Simulation summary

crystal; space group; measured; theory; a-axis lattice constant [angstrom]; c [angstrom]
hexagonal intermetallic CeNi2Al3; P6/mmm, No. 191; a = 5.329, c = 4.052 Å (polycrystal, powder X-ray diffraction); DFT-r2SCAN; 5.267; 4.023